Calculated properties

## GaCuSr2O3S(100) (space group P4/nmm), film 5.8 angstroms in thickness
DFT-HSE06 results
calculated band gap: 0.70 eV
measured: bulk GaCuSr2O3S (P4/nmm): band gap 2.43 eV (powder, diffuse reflectance)

## Cr2Mn3Al (space group P4/mmm)
HISS results
calculated band gap: 0.00 eV

## Hf3TaRh2 (space group P4/mmm), (110) surface, 6.9 Å film
DFT-PBEsol results
calculated band gap: 0.00 eV

## TaMo2C, (11-20) film, about 8 Å thick (on the ordered crystal's own axes), with Cr for the outermost Mo
DFT-HSE06 results
calculated band gap: 0.00 eV